PBE+D3(BJ) predicts that berndtite (SnS2) (P-3m1) (strained +3.6% in shear between [1-100] and [0001]) has a calculated band gap of 1.21 eV. In experiments on unstrained SnS2 (P-3m1), the band gap is 2.28 eV (single crystal, 300 K, indirect, XPS and IPES).
DFT (PBE) gives ZrTi5N6 (C2/m) (+1% uniaxial strain parallel to [100]) a calculated band gap of 0.00 eV.
r2SCAN meta-GGA gives CoGe (P213) (using the CoSi cell parameters) a calculated band gap of 0.00 eV.
HSE06@PBE gives Al2CS (R3m) (-1.2% biaxial strain parallel to (0001)) a calculated band gap of 1.71 eV.
optB88-vdW predicts that Ag2PbGeS4 (Ama2) has a calculated band gap of 1.40 eV. In experiments on Ag2PbGeS4 (Ama2), the band gap is 1.82 eV (absorption onset).
HSEsol predicts that CdTaVO6 (Cm) has a calculated band gap of 3.44 eV.
r2SCAN meta-GGA predicts that Hf3SnO8 (P-43m) has a calculated band gap of 4.70 eV.
GW (G₀W₀@PBE) predicts that B1 MgS (strained +3.6% in shear between [001] and [110]) has a calculated band gap of 3.93 eV.
HSE06 hybrid DFT predicts that a 2D slab of Hf2TiSnS8 has a calculated band gap of 1.34 eV.
HSE06@PBE gives CdAl2Te4 (Fd-3m) a calculated band gap of 1.27 eV.
HSE06@PBE predicts that Cs3RbClI3 (R-3m) has a calculated band gap of 4.71 eV.
DFT (PBE) predicts that YNbO4 (P21/c) has a calculated band gap of 2.16 eV. In the lab, YNbO4 (C2/c) shows a band gap of 4.1 eV.
GLLB-SC predicts that wurtzite BeTe ((0001) biaxial strain, ε∥ = -3.6%, ε⊥ = 0) has a calculated band gap of 2.92 eV. In the lab, unstrained BeTe (zinc blende, F-43m) shows a band gap of 2.8 eV (300 K, indirect, optical reflection).
HSE06 hybrid DFT gives a 2D slab of SnSSe a calculated band gap of 0.81 eV.
DFT (PBEsol) gives a sheet of CeOS (remark: doubtful: the gap is so narrow that the bands may be crossed or inverted) a calculated band gap of 0.05 eV.
HSE06@PBE predicts that CaMg2Sb2 (P-3m1) (-1% uniaxial strain parallel to [11-20]) has a calculated band gap of 1.45 eV.